Fe2Ni (Fm-3m, no. 225) | DFT-PBEsol | computed band gap: 0.00 eV
CdSe4Y2 (Fd-3m, no. 227), at 2 GPa | DFT (LDA) | computed smallest direct gap: 0.347 eV
strontium dichloride (P42/mnm, no. 136), same cell size and shape as CaCl2 | DFT-PBE | lowest optical phonon at the zone centre (negative if imaginary): -67.99 cm⁻¹ | mean electronic relative permittivity: 2.770 | long-wavelength refractive index (mean over directions): 1.664 | birefringence (extraordinary less ordinary index): 0.027; vs experimental value: unstrained SrCl2 (Fm-3m): refractive index = 1.65 (at 589 nm); unstrained SrCl2 (fluorite, Fm-3m): electronic permittivity = 2.72 (low temperature)
titanium(IV) oxide (Pa-3, no. 205), same cell size and shape as SnO2 | MS2 | computed band gap: 1.54 eV; vs experimental value: unstrained TiO2 (anatase, I41/amd): band gap = 3.2 eV (bulk value)
ClCsGeI2 (P4/mmm, no. 123) | rev-vdW-DF2 | elastic constant C13: 11.12 GPa | elastic constant C33: 50.97 GPa | elastic constant C44: 11.39 GPa | Poisson's ratio (Hill average): 0.259 | longitudinal speed of sound in a polycrystal: 3.065 km/s | transverse speed of sound in a polycrystal: 1.747 km/s
delta-tungsten mononitride, -1.5% equibiaxial strain in (11-20) | revPBE | computed band gap: 0.00 eV
Ag13Mg3 (P4mm, no. 99), -1% equibiaxial strain in (001) | DFT-PBEsol | lattice constant a: 4.028 Å | lattice constant c: 16.47 Å | density: 9.165 g/cm³ | mean distance to the nearest neighbour: 2.848 Å | shortest distance from Mg to its first shell of neighbours: 2.848 Å | longest distance from Mg to its first shell of neighbours: 2.908 Å
Ba2O6PbSn (P4/mmm, no. 123) | DFT (LDA) (remark: doubtful: it includes the strain energy of another functional's geometry) | formation energy: -2.28 eV/atom
HgSr (Pm-3m, no. 221) | MACE-MPA-0 (machine-learned potential) (remark: without LO-TO splitting) | highest zone-center phonon frequency: 76 cm-1
RuSi (F-43m) | DFT (r2SCAN) | volume: 18.5 Å³/atom
B5GaP6 (Cm, no. 8) | MACE-MPA-0 (machine-learned potential) | formation energy: -0.27 eV/atom
BiGe2Sb3Se8 (Cm, no. 8) | vdW-DF2 | hole mass (harmonic mean over directions): 0.958 m_e
AgSTeY (Pmm2, no. 25), +2% (001) biaxial strain, out-of-plane dimension fixed | PBE0@PBE | computed band gap: 1.61 eV
ordered Ga0.75Al0.25N (P3m1, no. 156), +3% (0001) biaxial strain, out-of-plane dimension fixed | GFN1-xTB (tight binding) | lowest optical phonon at the zone centre (negative if imaginary): 71.75 cm⁻¹
CoSi (F-43m) | DFT-PBE | formation energy: 0.40 eV/atom; vs experimental value: CoSi (P213): formation enthalpy = -100 kJ/mol (298 K)
Al5CoTiW (P4/mmm, no. 123) | DFT (LDA) | density of states within about 0.2 eV of the Fermi level: 0.688 states/eV per atom
Al7Co4Ir (Pmmm, no. 47), +1% equibiaxial strain in (001) | DFT-PBE | density of states within about 0.4 eV of the Fermi level: 0.644 states/eV per atom | energy relative to the unstrained cell: 3.210 meV/atom | mean in-plane stress, positive in tension: 3.476 GPa
GeSSe (P3m1, no. 156) | PBE+D3(BJ) | lowest optical phonon at the zone centre (negative if imaginary): 28.58 cm⁻¹
ordered Hf0.5Zr0.5S2, ultrathin sheet, -3% equibiaxial in-plane strain | DFT (r2SCAN) | mean distance to the nearest neighbour: 2.525 Å | height between the outermost atoms: 2.991 Å | shortest distance from Hf to its first shell of neighbours: 2.516 Å | longest distance from Hf to its first shell of neighbours: 2.521 Å
hcp Ni (P63/mmc), -2.4% biaxial strain in the (11-20) plane | DFT-PBEsol | volume: 10.2 Å³/atom; vs experimental value: unstrained Ni (Fm-3m): volume = 10.94 Å³/atom (diffraction)
Ge2PbSn (Pmm2, no. 25) | DFT-PBE | formation energy: 0.17 eV/atom
ordered Cd0.2Zn0.8S (P3m1, no. 156), -2% equibiaxial strain in (0001) | DFT (r2SCAN) | mean electron effective mass: 0.25 m_e
BiScSeTe2, ultrathin sheet | DFT-PBE (remark: doubtful) | electron affinity: 4.88 eV
CO6Pb2 (C2, no. 5) | DFT-PBEsol | formation energy: -0.92 eV/atom